Al<sub>4</sub>BP<sub>4</sub>Sb [No. 160], at 3 GPa
functional: DFT (r2SCAN)
volume: 19.7 Å3/atom

LaAgTe [P4/nmm]
functional: DFT-PBEsol
volume: 28.2 Å3/atom

Cu<sub>3</sub>Si<sub>4</sub> [No. 139]
functional: PET-OMat-S (machine-learned potential)
remark: without LO-TO splitting
top zone-centre optical mode: 359 cm-1

SnSi2Ge3 [P3m1], -0.5% biaxial strain in the (0001) plane
functional: AM05
volume: 23.7 Å3/atom

S<sub>3</sub>SnTeTi [No. 156]
functional: r²SCAN+D3(BJ)
ΔE<sub>f</sub>: -0.85 eV per atom

AgNiV<sub>6</sub> [No. 200]
functional: DFT (r2SCAN)
ΔE<sub>f</sub>: 0.09 eV per atom

BaIn<sub>2</sub>Te<sub>4</sub> [No. 66]
functional: PET-OMAD-S (machine-learned potential)
volume: 36.7 Å3/atom

NiAs-type niobium(II) sulfide [No. 194], started as NiAs type
functional: PET-OMat-S (machine-learned potential)
volume: 15.7 Å3/atom
measured: volume = 15.42 Å³/atom (diffraction)

cobalt digermanide (CoGe<sub>2</sub>) [No. 64], -1.5% biaxial strain in the (001) plane
functional: hybrid DFT (HSE06)
density of states within about 0.4 eV of the Fermi energy: 0.255 states/eV per atom
E<sub>strain</sub>: 6.097 meV atom⁻¹
average in-plane stress (tensile positive): -4.812 GPa

Au<sub>2</sub>F<sub>8</sub>LiNa [No. 12], +3.6% biaxial strain in the (001) plane
functional: WC
remark: without LO-TO splitting
top zone-centre optical mode: 576 cm-1

wurtzite MgTe [P63mc]
functional: DFT (r2SCAN)
polycrystalline transverse sound velocity: 1.897 km/s
Debye characteristic temperature from elastic data: 196.3 K

AsC<sub>2</sub>SZr<sub>4</sub> [No. 187], on the lattice of Zr4AsN2S
functional: DFT (r2SCAN)
phonon-limited in-plane resistivity ρ<sub>ab</sub> at 300 K: 22.29 uOhm cm
phonon-induced electrical resistivity in the c direction at 300 K: 84.59 uOhm cm
λ: 0.370
electron MFP at 300 K: 6.198 nm

SrMgO2 [P4/mmm]
functional: DFT-PBEsol
electron effective mass: 0.27 mₑ

Ni5SiAs [P4/mmm]
functional: AM05
density of states within about 0.2 eV of the Fermi energy: 0.556 states/eV per atom

Al<sub>2</sub>As<sub>2</sub>Cs<sub>2</sub>S [No. 12], at 8 GPa
functional: PET-OMat-S (machine-learned potential)
lowest ω<sub>opt</sub>(Γ) (< 0 if imaginary): 62.15 cm-1

Ni<sub>2</sub>PtSe<sub>6</sub> [No. 148]
functional: r²SCAN+rVV10
calculated band gap E<sub>g</sub>: 0.00 eV